Computed values

In experiments on unstrained TiSi2 (Fddd), the band gap is 0 eV (a metal, no gap). Within WC, C54 TiSi2 in Fddd (+1.5% biaxial strain in the (001) plane) is found to have a calculated band-gap energy of 0.0 eV.
Within WC, Ba2OI2 in Cmmm (+1% uniaxial strain along [010]) is found to have a calculated band-gap energy of 2.6 eV.
Within GGA-PBEsol, an isolated sheet of SnCdSSe (+1.6% biaxial strain in its plane) is found to have a calculated band-gap energy of 0.8 eV.
LiYCu4 in F-43m (-2.25% uniaxial strain along [110]) was studied in r²SCAN, where its calculated band-gap energy equals 0.0 eV.
Within TPSS, CaPbSn2O6 in P4/mmm (on the lattice of CaPbTi2O6) is found to have a calculated band-gap energy of 3.6 eV.
TaWN2 in Pmm2 (-3% biaxial strain in the (100) plane) was studied in rev-vdW-DF2, where its calculated band-gap energy equals 0.0 eV.
BPO4 in I222 (+1.5% uniaxial strain along [100]) was studied in HSE06@PBE, where its calculated band-gap energy equals 7.8 eV.
Mg3Ir in P63/mmc (+3% biaxial strain in the (0001) plane) was studied in GGA-PBEsol, where its calculated band-gap energy equals 0.0 eV.
NaGaSeTe in P-6m2 was studied in HSE, where its calculated band-gap energy equals 0.0 eV.
Within GGA-PBEsol, CaAl2HfO6 in P4/mmm (on the lattice of SrAl2HfO6) is found to have a calculated band-gap energy of 2.1 eV.
As measured, unstrained KBe2BO3F2 (R32) has an optical gap of 9.7 eV (7 K, lowest). KBe2BO3F2 in R32 (+1.6% uniaxial strain along [11-20]) was studied in HSE06@PBE, where its calculated band-gap energy equals 8.0 eV.
Within RPBE, La4PbSb2 in I-42d (+1.6% biaxial strain in the (001) plane) is found to have a calculated band-gap energy of 0.0 eV.
InAl2 in I4/mmm (at 8 GPa) was studied in GGA-PBEsol, where its calculated band-gap energy equals 0.0 eV.
Within GGA-PBEsol, CaZrMn2Co2 in Imm2 is found to have a calculated band-gap energy of 0.0 eV.
Sc3BN4 in C2/m was studied in GGA-PBE, where its calculated band-gap energy equals 0.3 eV.
Ge2BiSbTeSe4 in Cm was studied in HSE06@PBE, where its calculated band-gap energy equals 0.3 eV.
Measurements on ScYO3 (amorphous) find a band gap of 6.0 eV (film). ScYO3 in P63/mmc (at 9 GPa) was studied in GGA-PBE, where its calculated band-gap energy equals 3.4 eV.
As measured, unstrained KTa0.5Nb0.5O3 (alloy) has a band gap of 3.6 eV. Within revPBE, K2TaNbO6 in P4mm (+2% biaxial strain in the (001) plane) is found to have a calculated band-gap energy of 1.5 eV.
In experiments on WSe2 (2H, P63/mmc), the band gap is 1.2 eV. Within rVV10, 3R-WSe2 is found to have a calculated band-gap energy of 0.9 eV.
Within mBJ, Cs3AgO in P63/mmc (-1% biaxial strain in the (10-10) plane) is found to have a calculated band-gap energy of 1.9 eV.
Within GGA-PBE, LaLuAl2O6 in Imm2 (-1.5% biaxial strain in the (100) plane, other dimensions held) is found to have a calculated band-gap energy of 4.5 eV.
Within PBE+D3, Cu2InAlO4 in P-6m2 is found to have a calculated band-gap energy of 0.6 eV.
When SiC (P63mc) is measured, the band gap is 3.0 eV (6H, UV-Vis-NIR transmission). 6H-SiC in P63mc (started as P63mc (form 2)) was studied in rSCAN, where its calculated band-gap energy equals 2.4 eV.
In experiments on LaLuO3 (Pnma), the optical gap is 5.6 eV (at an unstated temperature, on a single crystal). LaLuO3 in P3m1 was studied in HSE, where its calculated band-gap energy equals 5.8 eV.